Task: estimate the PET-OMat-S (machine-learned potential) result for TiTa5C6 (P-3m1).
Answer: elastic stiffness constant C44 209.9 GPa, polycrystalline Poisson's ratio ν (Hill average) 0.253, longitudinal sound velocity v_l (polycrystalline) 6.520 km/s, transverse wave speed c_T in a polycrystalline solid 3.751 km/s and Debye temperature from elastic constants 556.4 K

Task: estimate the SevenNet-l3i5 (machine-learned potential) result for NiRuSi2 (P4/mmm, no. 123).
Answer: elastic stiffness constant C44 60.71 GPa, polycrystalline Poisson's ratio ν (Hill average) 0.404, longitudinal sound velocity v_l (polycrystalline) 6.546 km/s, transverse wave speed c_T in a polycrystalline solid 2.631 km/s and Debye temperature from elastic constants 386.8 K

Q: What does PET-OMat-S (machine-learned potential) give for AgTh2 (I4/mcm, no. 140)?
A: The elastic stiffness constant C44 is 23.69 GPa, the polycrystalline Poisson's ratio ν (Hill average) is 0.384, the longitudinal sound velocity v_l (polycrystalline) is 2.907 km/s, the transverse wave speed c_T in a polycrystalline solid is 1.262 km/s and the Debye temperature from elastic constants is 139.3 K.

Task: estimate the PET-OMAD-S+D3(BJ) (machine-learned potential) result for hexagonal BiK3 (P63/mmc, no. 194).
Answer: elastic stiffness constant C44 4.87 GPa, polycrystalline Poisson's ratio ν (Hill average) 0.254, longitudinal sound velocity v_l (polycrystalline) 2.596 km/s, transverse wave speed c_T in a polycrystalline solid 1.492 km/s and Debye temperature from elastic constants 143.9 K

Q: What does PBEsol give for CsCl-type AgCd?
A: The elastic stiffness constant C44 is 57.98 GPa and the polycrystalline Poisson's ratio ν (Hill average) is 0.399.

Task: estimate the PET-MAD-S 1.6 (machine-learned potential) result for HfN5Ta2Zr2 (R-3m, no. 166).
Answer: elastic stiffness constant C44 171.2 GPa, polycrystalline Poisson's ratio ν (Hill average) 0.300, longitudinal sound velocity v_l (polycrystalline) 5.809 km/s, transverse wave speed c_T in a polycrystalline solid 3.103 km/s and Debye temperature from elastic constants 458.0 K

Task: estimate the CHGNet 0.3.0 (machine-learned potential) result for hexagonal GaN.
Answer: elastic stiffness constant C44 63.67 GPa, polycrystalline Poisson's ratio ν (Hill average) 0.373, Vickers hardness (empirical model) 9.695 GPa, longitudinal sound velocity v_l (polycrystalline) 7.298 km/s, transverse wave speed c_T in a polycrystalline solid 3.284 km/s and Debye temperature from elastic constants 486.0 K
When it is measured, the C44 is 105 GPa (wurtzite, single crystal, bulk), the Poisson's ratio is 0.23 (wurtzite), the microindentation hardness is 10.2 GPa (wurtzite), the longitudinal speed of sound is 7.8 km/s (from the single-crystal elastic constants), the transverse speed of sound is 4.44 km/s (from the single-crystal elastic constants) and the Debye temperature is 600 K (298 K).

Q: What does MACE-MPA-0 (machine-learned potential) give for S5TeZn6 (P3m1, no. 156)?
A: The elastic stiffness constant C44 is 21.82 GPa, the polycrystalline Poisson's ratio ν (Hill average) is 0.313, the longitudinal sound velocity v_l (polycrystalline) is 4.688 km/s, the transverse wave speed c_T in a polycrystalline solid is 2.445 km/s and the Debye temperature from elastic constants is 292.4 K.